According to DFT-PBEsol, the ordered In$_{0.5}$Ga$_{0.5}$N(11$\bar{2}$0) surface (R3m) (thickness t = 6.7 Å) has a computed minimum direct energy gap of 1.070 eV. Experiment gives In0.5Ga0.5N (alloy, wurtzite, P63mc) a band gap of 1.75 eV (film, 295 K, optical absorption).

According to DFT-PBE, the (110) surface of chalcopyrite ZnGeP2 (I-42d) (3.9 Å film) has a computed minimum direct energy gap of 1.370 eV. Experimentally, bulk ZnGeP2 (chalcopyrite, I-42d) has a smallest direct gap of 2.37 eV (300 K, A transition, pseudodirect material).

According to DFT (LDA), the In$_{3}$P$_{2}$Sb(11$\bar{2}$0) surface (P3m1) (thickness t = 4.3 Å) has a computed minimum direct energy gap of 1.756 eV.

According to DFT-r2SCAN, ordered Si$_{0.5}$Ge$_{0.5}$ (C2/c) has a computed minimum direct energy gap of 0.891 eV.